{"compound": "In2Al2BP5", "space_group": "Cm", "system": "(010) plane strained biaxially by -1.2%", "method": "evGW0@r2SCAN", "theoretical direct band gap [eV]": 1.583}
{"compound": "N", "space_group": "P63/mmc", "system": "(0001) plane strained biaxially by +1%", "method": "GLLB-SC", "theoretical direct band gap [eV]": 11.23, "experiment": "N2 (Pa-3): optical gap 8.5 eV (film, 6 K, VUV absorption)"}
{"compound": "ordered Ba0.5Sr0.5Ge2O3", "space_group": "Amm2", "method": "DFT-HSE06", "theoretical direct band gap [eV]": 2.275, "harmonic mean of the directional hole effective masses [mₑ]": 0.470}
{"compound": "Au3PSSe3", "space_group": "Cm", "method": "DFT-r2SCAN", "theoretical direct band gap [eV]": 0.808}
{"compound": "CdSiP2", "space_group": "I-42d", "system": "-2.4% uniaxial strain along [110], other dimensions held", "method": "DFT-PBEsol", "theoretical direct band gap [eV]": 1.215, "experiment": "unstrained CdSiP2 (chalcopyrite, I-42d): smallest direct gap 2.71 eV (90 K, thermoreflectance)"}
{"compound": "high-pressure clinoenstatite (MgSiO3)", "system": "applied [001]–[010] shear of +5.4%", "method": "DFT-HSE06", "theoretical direct band gap [eV]": 6.776, "strain energy per atom [meV/atom]": 8.854, "shear stress [GPa]": 5.177, "experiment": "unstrained MgSiO3 (enstatite, Pbca): band gap 8.8 eV (300 K, normal-incidence specular reflectance)"}
{"compound": "Bi2YS4Cl", "space_group": "C2/m", "system": "at 1.5 GPa", "method": "M06-HF", "theoretical direct band gap [eV]": 7.272}
{"compound": "C4F6", "space_group": "R-3m", "method": "TASK", "theoretical direct band gap [eV]": 7.192}
{"compound": "Mg2YSbO6", "space_group": "R3", "method": "DFT-HSE06", "theoretical direct band gap [eV]": 5.567}
{"compound": "Cd4Zn2S3Te3", "space_group": "Cm", "system": "+1% biaxial strain in the (001) plane, other dimensions held", "method": "GW (G0W0@r2SCAN)", "theoretical direct band gap [eV]": 1.130}
{"compound": "Pb3BeSSe3", "space_group": "Cm", "method": "HISS", "theoretical direct band gap [eV]": 2.282, "harmonic mean of the directional hole effective masses [mₑ]": 0.666}
{"compound": "C2H4N2S2", "space_group": "P21/c", "method": "HSE06+D3(BJ)", "theoretical direct band gap [eV]": 3.120}